Sr (Im-3m) by PBEsol -> volume per atom 50.8 Å3/atom; vs experimental value: Sr (Fm-3m): volume = 56.32 Å³/atom (diffraction)
HfWO4 (Cmmm), (010) surface, 10.5 Å film by CHGNet 0.3.0 (machine-learned potential) -> specific surface energy 0.66 J/m²
Cd7Ag (Fm-3m, #225) by PBEsol -> volume per atom 20.1 Å3/atom
SnGe2SiO8 (P-1, #2) by rigid-ion Morse (force field) -> incompressibility 270 GPa